First-principles data

Measurements on V2AlC (P63/mmc) find a bulk modulus of 152 GPa (polycrystal, ultrasonic speeds of sound). With PBE+D3, we obtain for V2AlC MAX phase (P63/mmc) a compression modulus of 189 GPa.
As measured, Cu3Au (Pm-3m) has a bulk modulus of 152 GPa. Calculations on auricupride (Cu3Au) with revPBE yield a compression modulus of 129 GPa.
Calculations on chalcopyrite ZnGeAs2 (I-42d) with rev-vdW-DF2 yield a compression modulus of 62 GPa.
Measurements on LaS (Fm-3m) find a bulk modulus of 89 GPa (powder, synchrotron X-ray diffraction in a diamond anvil cell). Calculations on B1 LaS with PBE+D3 yield a compression modulus of 87 GPa.
In the lab, BeTe (F-43m) shows a bulk modulus of 66.8 GPa. Calculations on BeTe (F-43m) with PET-OMat, Reuss's bound at 300 K, on a structure that the potential relaxed and DFT didn't yield a compression modulus of 53 GPa.
In experiments on TbVO4 (I41/amd), the bulk modulus is 122 GPa (zircon, powder, 300 K, high-pressure synchrotron XRD). With r2SCAN+D4, we obtain for zircon TbVO4 a compression modulus of 145 GPa.
Experiment gives Ga2O3 (C2/m) a bulk modulus of 182.6 GPa (single crystal, resonant ultrasound spectroscopy). Calculations on monoclinic Ga2O3 with rVV10 yield a compression modulus of 154 GPa.
When C (Fd-3m) is measured, the bulk modulus is 443 GPa (diamond). With r2SCAN+D3, we obtain for C (Fd-3m) a compression modulus of 455 GPa.